* As$_2$NbSc [No. 187], 7.5 GPa: PBEsol lattice parameter along the a axis 3.579 Å, c-axis lattice parameter 12.67 Å, crystallographic density D$_x$ 6.797 g/cm3, average nearest-neighbour interatomic distance 2.582 Å
* ordered TiSi$_{0.75}$Ge$_{0.25}$ [No. 10], +2% isotropic strain within the (100) plane: r2SCAN lattice parameter along the a axis 4.220 Å, unit-cell parameter b 3.715 Å, c-axis lattice parameter 7.726 Å, crystallographic density D$_x$ 4.785 g/cm3, average nearest-neighbour interatomic distance 2.666 Å, shortest Si–neighbor distance in the first coordination shell 2.643 Å
* NiSe$_2$Zn [No. 166], -1.6% isotropic strain within the (0001) plane: PBE lattice parameter along the a axis 3.573 Å, c-axis lattice parameter 18.58 Å, crystallographic density D$_x$ 6.840 g/cm3, average nearest-neighbour interatomic distance 2.529 Å, shortest Zn–neighbor distance in the first coordination shell 2.692 Å, longest Zn bond length in the first coordination shell 2.692 Å
* S$_4$SnTa, sheet, uniaxial ΔL/L$_0$ = +0.75% along the in-plane direction orthogonal to a shortest lattice vector: PBEsol lattice parameter along the a axis 3.494 Å, unit-cell parameter b 6.474 Å, average nearest-neighbour interatomic distance 2.481 Å, thickness d from the bottommost to the topmost atom 2.868 Å, shortest S–neighbor distance in the first coordination shell 2.452 Å, longest S bond length in the first coordination shell 2.641 Å
* Pb2HfTiO6 [I4mm]: r2SCAN lattice parameter along the a axis 5.678 Å, c-axis lattice parameter 8.233 Å, crystallographic density D$_x$ 9.219 g/cm3, average nearest-neighbour interatomic distance 2.063 Å, shortest Hf–neighbor distance in the first coordination shell 1.950 Å, longest Hf bond length in the first coordination shell 2.279 Å
* Ba$_2$Bi$_2$O$_5$ [No. 14], -2.4% isotropic strain within the (001) plane: r2SCAN lattice parameter along the a axis 7.237 Å, unit-cell parameter b 7.362 Å, c-axis lattice parameter 6.340 Å, crystallographic density D$_x$ 7.763 g/cm3, average nearest-neighbour interatomic distance 2.196 Å, shortest Bi–neighbor distance in the first coordination shell 2.061 Å [measured: Ba2Bi2O5 (P21/c): a = 7.341, b = 7.579, c = 6.072 Å (synchrotron X-ray and neutron powder diffraction, on the paper's own axes)]
* AsGaInP [No. 160], +2.4% isotropic strain within the (0001) plane: r2SCAN lattice parameter along the a axis 4.187 Å, c-axis lattice parameter 39.77 Å, crystallographic density D$_x$ 4.792 g/cm3, average nearest-neighbour interatomic distance 2.498 Å, shortest Ga–neighbor distance in the first coordination shell 2.447 Å, longest Ga bond length in the first coordination shell 2.532 Å
* Mn$_2$Na$_7$O$_6$Rb [No. 12]: PBE+U lattice parameter along the a axis 11.42 Å, unit-cell parameter b 4.311 Å, c-axis lattice parameter 11.21 Å, lattice angle β of the conventional cell 91.80 °